First-principles data

| Crystal | Symmetry | experiment | Functional | Volume [Å³ per atom] |
|---|---|---|---|---|
| NaCr3Se5 | Cmcm | - | r2SCAN | 20 |
| KZnP | P63/mmc | volume = 24.48 Å³/atom (diffraction) | r²SCAN+rVV10 | 24 |
| Y2Cu9O12 | P42/mmc | - | r²SCAN+U | 11 |
| Pb2TiO3 | P21/m | - | r²SCAN+U+rVV10 | 16 |
| Al2Hf3N5 | P63/mmc | - | r2SCAN | 12 |
| Cs2MgAu4 | Pnma | - | r2SCAN | 33 |
| BaW2Te5 | P-1 | - | r2SCAN | 32 |
| NaCa3MgAlIr2O12 | I41/a | - | r2SCAN | 11 |
| WFe3Pd4 | I4/mmm | - | r2SCAN | 14 |
| ZnNbF6 | P63/mmc | - | r2SCAN | 16 |
| ordered Sn0.125Ge0.875P2 | Pm | - | r2SCAN | 23 |
| Ru3P4 | P21/m | - | r²SCAN+rVV10 | 14 |
| YFe4Ga8 | I4/mmm | - | r2SCAN | 15 |
| Y6ZnGe2S14 | P3 | - | HSE06 | 21 |
| Zn3GaN3 | P21/m | - | r2SCAN | 12 |
| IrO(AsO4) | P1 | - | r²SCAN+rVV10 | 13 |
| ZnGaSe2 | P4/nmm | - | r²SCAN+rVV10 | 22 |
| O1-CoO2 | P-3m1 | CoO2 (Cm): volume = 10.12 Å³/atom (diffraction) | r²SCAN+U | 10 |
| Ga2SiO5 | P63/mmc | - | r2SCAN | 10 |
| TaNbSi2N6 | P21 | - | r2SCAN | 12 |
| Sc2MoN4 | P21212 | - | r2SCAN | 11 |
| Y4As2Se3 | C2/m | - | r²SCAN+rVV10 | 27 |
| LaTiAg6 | Pm | - | r2SCAN | 20 |
| Ti4Mn6AlGe | I4mm | - | r2SCAN | 14 |